Computed values

formula & space group & system & theory & remark & result & experimental value \\
\hline
GdB$_6$ & Pm$\bar{3}$m & - & revPBE+D3 & - & bulk elastic modulus 176 GPa & bulk modulus = 190 GPa (single crystal, 298 K, X-ray compression) \\
KYTe$_2$O$_6$ & Pnma & - & B3LYP & - & E$_{form}$ -2.01 eV/atom & - \\
Na2Mg(CO3)2 & R-3 & - & r2SCANh & - & stiffness matrix element C33 109 GPa; stiffness matrix element C44 25.8 GPa; stiffness matrix element C66 69.7 GPa & - \\
TaCl4 & C2/m & - & HSEsol & - & E$_{form}$ -1.47 eV/atom & formation enthalpy = -1.461 eV/atom (monoclinic, 298 K) \\
L12 Pt$_3$Y & Pm$\bar{3}$m & - & DFT-r2SCAN & - & lattice parameter along the a axis 4.097 Å & a = 4.075 Å (ordered Cu3Au type) \\
calcite (CaCO$_3$) & - & - & r2SCAN+D3 & - & E$_{form}$ -2.46 eV/atom & formation enthalpy = -1206.9 kJ/mol, or -2.5018 eV/atom (calcite, 298 K) \\
Bi2CdS4 & C2/m & - & revPBE+D3 & - & mean atomic volume 23.4 Å³ per atom & - \\
rock salt SrO & Fm$\bar{3}$m & - & optB86b-vdW & - & stiffness matrix element C33 183 GPa; stiffness matrix element C44 53.4 GPa; stiffness matrix element C66 53.4 GPa & C44 = 59 GPa (rock salt, single crystal) \\
cubic perovskite CsCaCl3 & Pm-3m & on the r2SCAN+rVV10 structure & DD-r2SCANH with spin-orbit coupling & - & theoretical minimum direct band gap 9.00 eV & - \\
ZnErCsSe$_3$ & Cmcm & - & DFT (LDA) & - & mean atomic volume 27.4 Å³ per atom & volume = 29.45 Å³/atom (153 K, diffraction) \\
Li2In2SiSe6 & Cc & on the r2SCAN+rVV10 structure & DD-r2SCANH with spin-orbit coupling & - & theoretical minimum direct band gap 2.91 eV & band gap = 2.54 eV (powder) \\
beta-GaLiO$_2$ & - & - & DFT-PBEsol & - & E$_{form}$ -2.07 eV/atom & - \\
spinel Fe$_2$MnO$_4$ & - & - & PBE+U & - & stiffness matrix element C33 202 GPa; stiffness matrix element C44 76.3 GPa; stiffness matrix element C66 76.3 GPa & - \\
pyrite FeS$_2$ & - & r2SCAN-optimized structure & HSE06 with spin-orbit coupling & - & theoretical minimum direct band gap 2.20 eV & - \\
spinel Cr$_2$CdO$_4$ & - & - & RPBE & without LO-TO splitting & ω$_{max}$(Γ) 626 cm-1 & highest zone-centre phonon = 647 cm⁻¹ (cubic spinel, single crystal, 290 K, Raman scattering) \\
T′-neodymium cuprate & - & - & DFT-r2SCAN & with HSE06's ε∞ & highest zone-center phonon frequency with LO-TO splitting 623 cm-1 & - \\
chalcopyrite AlAgS$_2$ & - & r2SCAN-optimized structure & G₀W₀@PBE & - & theoretical minimum direct band gap 3.20 eV & band gap = 3.13 eV (single crystal, room-temperature gap) \\
Co$_2$Na$_7$O$_6$ & C2/c & - & HSE06+D3 & - & mean atomic volume 13.4 Å³ per atom & volume = 14.47 Å³/atom (diffraction) \\
Na3VB6O13 & P212121 & - & HSEsol & - & theoretical band gap 5.38 eV & - \\
MnCoNiLi$_3$O$_6$ & C2 & - & r2SCANh & - & E$_{form}$ -1.95 eV/atom & - \\
alpha-CuN$_3$ & - & r2SCAN-optimized structure & CAM-B3LYP & - & theoretical minimum direct band gap 5.13 eV & band gap = 4.17 eV \\
VTl$_3$S$_4$ & I$\bar{4}$3m & - & r2SCAN0 & - & theoretical band gap 3.80 eV & band gap = 1.76 eV (cubic, photoconductivity) \\
Cs2TlAgBr6 & Fm-3m & - & DFT-r2SCAN & - & E$_{form}$ -1.22 eV/atom & - \\
CuH & P63mc & - & PBE0 & - & effective isotropic shear modulus μ 38.5 GPa; Young's modulus of a randomly oriented polycrystal 103 GPa; ν (polycrystalline) 0.335; stiffness matrix element C11 154 GPa; stiffness matrix element C12 80.5 GPa; stiffness matrix element C13 77.9 GPa & - \\